compound; space group; case; expt.; theory; V/N [Å3/atom]
GaAlSb2; P-4m2; -; -; LAK; 30.7
hexagonal diamond elemental silicon; -; +1.6% strain applied along the [0001] axis; unstrained Si (Fd-3m): volume = 20.02 Å³/atom (diffraction); GFN1-xTB (tight binding); 22.2
orthorhombic Na2PtO2; Immm; -; volume = 13.71 Å³/atom (diffraction); PBEsol; 13.6
cubic MnPtAgAl; F-43m; -; -; LDA; 14.3
cubic InPb; Pm-3m; -; -; PBEsol; 27.9
orthorhombic AlB2N3; Fmm2; at 0.5 GPa; -; rev-vdW-DF2; 10.6
trigonal In3Ga2AlAs6; P3m1; -; -; PET-OMat-S+D3(BJ) (machine-learned potential); 25.7
tetragonal BST 50/50; P4/mmm; +1% strain applied along the [110] axis; -; MACE-MPA-0 (machine-learned potential); 12.7
orthorhombic TiSO5; Pnma; -0.8% (100) biaxial strain; unstrained TiSO5 (Pnma): volume = 12.95 Å³/atom (298 K, diffraction); PET-OMAD-S (machine-learned potential); 13.6
rhombohedral gallium monophosphide; R-3m; -; GaP (F-43m): volume = 20.24 Å³/atom (diffraction); PET-OMAD-S (machine-learned potential); 20.1
PtPb4; P4/nbm; at 6 GPa; PtPb4 (P4/nbm) at ambient pressure: volume = 26.55 Å³/atom (diffraction); PBEsol; 24.5
trigonal HfWCN; P3m1; -; -; PBEsol; 10.8
monoclinic TaNb2P3; C2; -; -; PBEsol; 15.5
tetragonal GeSi2N4; I-42d; -; -; PBE; 10.4
tetragonal Ti3Ta2Al11; P4mm; +1.2% strain applied along the [100] axis; -; PBEsol; 15.7
cubic tellurium; Pm-3m; -; Te (P3121): volume = 34.00 Å³/atom (diffraction); PBE+D3(BJ); 31.4